First-principles data

When Cs4EuMg3F12 in R-3m is calculated with PBE+U, the largest single-site spin moment (m_max) is 6.740 μB.

When H12CuGeN2O6 in P-1 is calculated with vdW-DF-C09, the largest single-site spin moment (m_max) is 0.562 μB.

When H₂MnO₂ in C2/m, no. 12 is calculated with LDA+U, the largest single-site spin moment (m_max) is 4.627 μB. In experiments on H2MnO2 (P-3m1), the ordered moment is 4.95 μB (powder, for Mn, low-temperature magnetic structure determination).

When CoNiTi₂O₆ in R3, no. 146 (+3.6% uniaxial strain along [0001], other dimensions held) is calculated with HSE03 (remark: not the ground state), the largest single-site spin moment (m_max) is 2.606 μB.

We ran r2SCAN on Ni₃TlO₄ in I4/m, no. 87 and found that its largest single-site spin moment (m_max) is 0.010 μB.

When Cu₃NiO₄ in Pmn2₁, no. 31 is calculated with r2SCAN, the largest single-site spin moment (m_max) is 1.680 μB.

We ran rVV10 on CrSBr in Pmmn and found that its largest single-site spin moment (m_max) is 2.905 μB. In the lab, it shows an ordered moment of 3.09 μB (for Cr, at 1.8 K, by neutron diffraction, on a powder).

When MnSb2Se4 in C2/m (spins alternating (001) planes) is calculated with LDA, the largest single-site spin moment (m_max) is 4.120 μB.

When Hg₂Mn₃O₈ in C2/m, no. 12 is calculated with PBE, the largest single-site spin moment (m_max) is 2.746 μB.

We ran r2SCAN on Au₂CoGaF₇ in Imma, no. 74 and found that its largest single-site spin moment (m_max) is 2.800 μB.

When CuCoMnGe₂ in Pmma, no. 51 is calculated with PBE, the largest single-site spin moment (m_max) is 2.440 μB.

When elpasolite K₂NaCrF₆ is calculated with r2SCAN, the largest single-site spin moment (m_max) is 2.860 μB.

When EuCaMn4P4 in P2/m (+0.8% biaxial strain in the (001) plane) is calculated with PBE, the largest single-site spin moment (m_max) is 6.417 μB, the energy relative to the unstrained structure is 1.179 meV per atom and the mean in-plane stress σ_∥ (positive = tensile) is 1.541 GPa.

When MgMnSeTe in Pm is calculated with PBE, the largest single-site spin moment (m_max) is 4.617 μB.

We ran PBE on BaCaCr₂O₆ in P4/mmm, no. 123 (-3% biaxial strain in the (001) plane, other dimensions held) (remark: not the ground state; doubtful) and found that its largest single-site spin moment (m_max) is 1.719 μB.

We ran PBE on zircon-type CeVO₄ (-1.6% biaxial strain in the (100) plane) and found that its largest single-site spin moment (m_max) is 0.746 μB, its energy relative to the unstrained structure is 7.214 meV per atom and its mean in-plane stress σ_∥ (positive = tensile) is -4.797 GPa.

We ran rev-vdW-DF2 on FeCl₂ in C2/m, no. 12 (+1.5% uniaxial strain along [010]) (remark: not the ground state) and found that its largest single-site spin moment (m_max) is 3.447 μB. In experiments on unstrained FeCl2 (hexagonal, R-3m), the ordered moment is 4.4 μB (for Fe, neutron diffraction).

We ran r2SCAN on BaCuCrF7 in C2 and found that its largest single-site spin moment (m_max) is 2.860 μB.

We ran PBE+U on NaNiSi₃O₈ in P-1, no. 2 and found that its largest single-site spin moment (m_max) is 2.150 μB.

When Na₂Mn₂Sb₂O₇ in P-3m1, no. 164 is calculated with PBE+U, the largest single-site spin moment (m_max) is 4.000 μB.

When a sheet of NiO (+0.75% biaxial strain in its plane) is calculated with HSE03 (remark: doubtful: the cells may be in different spin or electronic states, so their differences needn't come from the stated change), the largest single-site spin moment (m_max) is 1.155 μB.

When ZrNiB in Pmmn, no. 59 is calculated with PBE, the largest single-site spin moment (m_max) is 0.000 μB.

We ran PBEsol on TiRu₂NbO₈ in Cmmm, no. 65 (remark: doubtful: differences from other cells or methods may come from unequal k-meshes, smearings or other settings) and found that its largest single-site spin moment (m_max) is 0.506 μB.

When Pb₂FeTaO₆ in Fm-3m, no. 225 (spins ferromagnetic) is calculated with PBEsol, the largest single-site spin moment (m_max) is 0.824 μB. In experiments on Pb2FeTaO6 (alloy, R3m), the ordered moment is 3.08 μB (for Fe, 10 K, neutron powder diffraction).